According to PET-MAD-S 1.6 (machine-learned potential), rhombohedral Co$_{3}$Li$_{2}$O$_{8}$Ta (R$\bar{3}$m) (+2% uniaxial strain along [0001], other dimensions held) has an energy difference ΔE with respect to the unstrained lattice of 3.157 meV atom⁻¹ and a uniaxial stress σ (positive in tension) of 5.175 GPa.
At the r2SCAN meta-GGA level, SbNb2VO10 (Pm) shows a crystal density of 4.678 g/cm^3, a mean distance to the closest neighbouring atom of 1.861 Å, a lattice parameter a of 3.820 Å, a unit cell dimension b of 3.756 Å, a unit-cell edge length c of 12.84 Å and an interaxial angle β in the conventional cell of 92.88 °.
According to GGA-PBEsol, orthorhombic HgPbSSe (Pmm2) has a ΔH$_{f}$ of -0.2 eV atom⁻¹.
At the DFT-LDA level, trigonal Mo$_{2}$SSe$_{2}$Te (P3m1) (P3m1 order with 4% unlike pairs) (remark: doubtful: it includes the strain energy of another functional's geometry) shows an E − E(P3m1 order, 8% unlike pairs) of 2.642 meV atom⁻¹.
According to GGA-PBE, tetragonal LiMnPO$_{4}$ (lithium manganese phosphate) (I$\bar{4}$) (on the lattice of LiCoPO4) has a magnetization M of 0.7 Bohr magnetons per atom.
At the r2SCAN meta-GGA level, rhombohedral CdGaInO$_{4}$ (R3m) (at 7.5 GPa) shows a mean atomic volume of 12 Å³/atom.
At the PBE+SOC level, cubic germanium selenide (remark: doubtful: the gap is so narrow that the bands may be crossed or inverted) shows a calculated lowest direct band-gap energy E$_{dir}$ of 0.077 eV. Experimentally, GeSe (orthorhombic layered, Pnma) has a smallest direct gap of 1.21 eV (300 K, photoreflectance).
According to GGA-PBEsol, HfRuP (P-62m) has a lattice parameter a of 6.368 Å, a unit-cell edge length c of 3.744 Å, a crystal density of 11.76 g/cm^3, a mean distance to the closest neighbouring atom of 2.512 Å, a d$_{min}$(Hf–first shell) of 2.650 Å and a largest Hf–ligand distance in the first coordination shell of 3.316 Å. In experiments on it, a = 6.414, c = 3.753 Å (powder X-ray diffraction).
According to r2SCAN meta-GGA, orthorhombic N$_{3}$TaVW (Amm2) (at 1.5 GPa) has a largest Ta–ligand distance in the first coordination shell of 2.191 Å and a volume strain ε$_{V}$ of -0.412 %.
According to HSEsol, In5BN6 (P3m1) has a calculated lowest direct band-gap energy E$_{dir}$ of 0.767 eV.
At the SevenNet-l3i5 (machine-learned potential) level, antiperovskite Cu$_{3}$NPd shows a mean atomic volume of 12 Å³/atom.
According to Stillinger-Weber (force field), hexagonal HgS (mercury sulfide) (P6$_{3}$mc) has a lowest q = 0 optical phonon frequency ν$_{opt}$ (minus sign if imaginary) of 26.69 cm⁻¹.
At the HSE06 hybrid DFT level, orthorhombic CaMgSi (calcium magnesium silicide) (Pnma) (remark: doubtful: the step to a band edge, which was taken from another method's bands, may not hold here) shows a calculated lowest direct band-gap energy E$_{dir}$ of 0.320 eV. In experiments on CaMgSi (Pnma), the band gap is 0.26 eV (photoemission).
According to GGA-PBE, orthorhombic C$_{2}$NbZr (Pmmn) has an average DOS within approximately ±0.2 eV of the Fermi level of 0.324 states/eV per atom.
At the HSE06@PBE level, pyrochlore yttrium hafnate (-3% biaxial strain in the (001) plane) shows a calculated bandgap of 4.6 eV.
According to PET-MAD-S 1.6+D3(BJ) (machine-learned potential), trigonal Ga$_{3}$InTe$_{4}$ (P3m1) has a G$_{VRH}$ of 17.77 GPa, a Young's modulus E in the Hill approximation of 44.19 GPa, an elastic constant C$_{11}$ of 70.08 GPa, an elastic constant C$_{12}$ of 19.89 GPa, an elastic constant C$_{13}$ of 9.41 GPa and an elastic constant C$_{33}$ of 47.78 GPa.
According to PET-OMat-S (machine-learned potential), B2 ruthenium monosilicide (+2% biaxial strain in the (001) plane) has an energy difference ΔE with respect to the unstrained lattice of 16.77 meV atom⁻¹ and a ⟨σ$_{∥}$⟩ (tension positive) of 10.33 GPa.
According to PBE+D3(BJ), SnGeF8 (C2/m) (-1% uniaxial strain along [010]) has a largest Sn–ligand distance in the first coordination shell of 2.085 Å and a mean lateral strain ε$_{lat}$ of 0.057 %.
According to PBE+U, cubic CGd$_{6}$Mg$_{23}$ (Fm$\bar{3}$m) has a ΔH$_{f}$ of -0.1 eV atom⁻¹.
According to PBE+D3(BJ), tetragonal Ga$_{2}$InN$_{3}$ (I$\bar{4}$m2) has a directional harmonic mean hole mass ⟨1/m$_{h}$*⟩⁻¹ of 0.186 m0.
At the LAK level, monoclinic Ge3SSeTe (Cm, No. 8) (+0.8% uniaxial strain parallel to [001]) shows a calculated bandgap of 0.2 eV.
According to GGA-PBE, VPt3 (Pm-3m) (-1.5% biaxial strain in the (111) plane, other dimensions held) (remark: doubtful) has a mean Fermi speed of 2.625 10⁵ m/s.
At the GGA-PBEsol level, delta-WN (P-6m2) shows a bulk modulus B of 406 GPa. Experiment gives it a bulk modulus of 342 GPa (powder, hydrostatic volume compression).
At the r2SCAN meta-GGA level, monoclinic Al$_{6}$As$_{5}$P (Pm) (-4.5% biaxial strain in the (001) plane) shows a lattice parameter a of 6.598 Å, a unit cell dimension b of 3.811 Å, a unit-cell edge length c of 10.00 Å, a crystal density of 3.748 g/cm^3, a mean distance to the closest neighbouring atom of 2.370 Å and a d$_{min}$(Al–first shell) of 2.330 Å.
According to MACE-MPA-0 (machine-learned potential), hexagonal Mg$_{2}$Y (P6$_{3}$/mmc) has a ΔH$_{f}$ of 0.0 eV atom⁻¹.
According to GGA-PBE, orthorhombic IrMoO$_{5}$ (Amm2) (+1.5% biaxial strain in the (001) plane) has a lattice parameter a of 3.841 Å, a unit cell dimension b of 4.003 Å, a unit-cell edge length c of 12.40 Å, a crystal density of 6.413 g/cm^3, a mean distance to the closest neighbouring atom of 1.916 Å and a d$_{min}$(O–first shell) of 1.782 Å.
At the GGA-PBEsol level, orthorhombic Au$_{3}$Cu$_{4}$PdSn$_{4}$ (Amm2) shows a largest Sn–ligand distance in the first coordination shell of 2.898 Å.
According to HSE06@PBE, orthorhombic KLaO$_{6}$Sn$_{2}$ (Amm2) (+1% biaxial strain in the (010) plane) has a calculated bandgap of 2.5 eV.
At the r2SCAN meta-GGA level, a nanosheet of MoNb$_{2}$S$_{10}$W$_{2}$ shows a lattice parameter a of 3.264 Å, a unit cell dimension b of 28.28 Å, a mean distance to the closest neighbouring atom of 2.416 Å and a z$_{max}$ − z$_{min}$ of the atomic positions of 3.115 Å.
At the r2SCAN meta-GGA level, hexagonal Pd$_{2}$Si (palladium silicide) (P6$_{3}$/mmc) (at 3 GPa) shows a volume strain ε$_{V}$ of -1.623 %.
According to MACE-MPA-0 (machine-learned potential), InGa3O6 (Cm) (at 4.5 GPa) has a mean atomic volume of 11 Å³/atom.
At the HSEsol level, orthorhombic CaCr$_{2}$O$_{5}$Sr (Pmmm) (remark: not the ground state) shows a largest single-site spin moment (m$_{max}$) of 2.726 Bohr magnetons.